Computed values

GaInSe$_2$ (P6$_3$mc, No. 186), freestanding sheet, 1-layer slab
functional: PET-OMat-S+D3(BJ) (machine-learned potential)
energy of formation: -0.44 eV per atom

InGaPSb (P3m1)
functional: DFT (PBE)
energy of formation: -0.07 eV per atom

Cu2SnS3 (Cc)
functional: DFT-LDA
energy of formation: -0.44 eV per atom
experiment: formation enthalpy -264 kJ/mol (from its formation enthalpy from sulphides)

GaIn$_3$Se$_2$S$_2$ (P3m1, No. 156)
functional: SevenNet-0+D3(BJ) (machine-learned potential)
energy of formation: -0.56 eV per atom

ZrHfSc$_2$Y$_2$O$_{10}$ (Cm, No. 8)
functional: DFT (PBE)
energy of formation: -3.55 eV per atom

C2AsPTe, sheet
functional: MACE-MPA-0 (machine-learned potential)
energy of formation: 0.77 eV per atom

Re$_2$WO$_9$ (P4/mmm, No. 123)
functional: DFT (PBEsol)
energy of formation: -1.84 eV per atom

SnGeSb$_4$Te$_8$ (C2/m, No. 12)
functional: PET-OMAD-S (machine-learned potential)
remark: doubtful: it includes the strain energy of another functional's geometry
energy of formation: -0.14 eV per atom

Cr4FeCoB4 (P4/m)
functional: DFT (PBE)
energy of formation: -0.40 eV per atom

NbSSe (P6$_3$mc, No. 186), freestanding sheet, 1-layer slab
functional: DFT-LDA
remark: doubtful: it includes the strain energy of another functional's geometry
energy of formation: -1.04 eV per atom

Hf2TaC3 (C2/m)
functional: DFT (PBEsol)
energy of formation: -0.92 eV per atom

ZrHfS$_2$Te$_2$ (Pm, No. 6), freestanding sheet, 1-layer slab
functional: r2SCAN meta-GGA
remark: doubtful: it includes the strain energy of another functional's geometry
energy of formation: -1.40 eV per atom